C15 V$_2$Ta in Fd$\bar{3}$m, No. 227, biaxially strained by +2.4% in the (001) plane; PBE; mean atomic volume 15 Å^3/atom [measured: unstrained V2Ta (Fd-3m): volume = 15.29 Å³/atom (diffraction)]
RuNiGe$_2$ (ruthenium nickel germanide) in P2$_1$/m, No. 11, biaxially strained by +1.2% in the (001) plane; PET-MAD-S 1.6 (machine-learned potential); mean atomic volume 14 Å^3/atom